DFT results

With WC, we obtain for BaCuBi (space group I41md) (remark: doubtful: it includes the strain energy of another functional's geometry) a ΔE_f of -0.52 eV atom⁻¹.
With HSE06, we obtain for MgHgGePbP4 (space group I-4, no. 82) a ΔE_f of -0.09 eV atom⁻¹.
With BEEF-vdW, we obtain for Ga4N3P (space group R3m, no. 160) (remark: doubtful: it includes the strain energy of another functional's geometry) a ΔE_f of -0.23 eV atom⁻¹.
Calculations on Hf3Ti2In (space group Cmmm, no. 65) with PBEsol yield a ΔE_f of -0.08 eV atom⁻¹.
Calculations on Nb2IrSi2 (space group P4/mbm, no. 127) with r²SCAN yield a ΔE_f of -0.72 eV atom⁻¹.
Calculations on a sheet of TiMoS4 (space group Cm) (1 layer) with LDA (remark: doubtful: it includes the strain energy of another functional's geometry) yield a ΔE_f of -1.21 eV atom⁻¹.
With HSE06, we obtain for FrScSe2 (space group P63/mmc, no. 194) a ΔE_f of -1.73 eV atom⁻¹.
With vdW-DF-cx, we obtain for BaTiF6 (space group R-3m, no. 166) (remark: doubtful: it includes the strain energy of another functional's geometry) a ΔE_f of -3.87 eV atom⁻¹.
With PBEsol, we obtain for CaLaAsSe (space group R3m, no. 160) a ΔE_f of -1.73 eV atom⁻¹.
Calculations on Na4NpO5 (space group I4/m, no. 87) with r²SCAN yield a ΔE_f of -2.44 eV atom⁻¹. In the lab, Na4NpO5 (I4/m) shows a formation enthalpy of -2300 kJ/mol (298.15 K, solution calorimetry).
Calculations on a 2D form of Pt3S2Te4 with PET-MAD-S 1.6 (machine-learned potential) yield a ΔE_f of -0.39 eV atom⁻¹.
With HSE06, we obtain for In5Te2Se2S (space group R3m, no. 160) (remark: doubtful: it includes the strain energy of another functional's geometry) a ΔE_f of -0.39 eV atom⁻¹.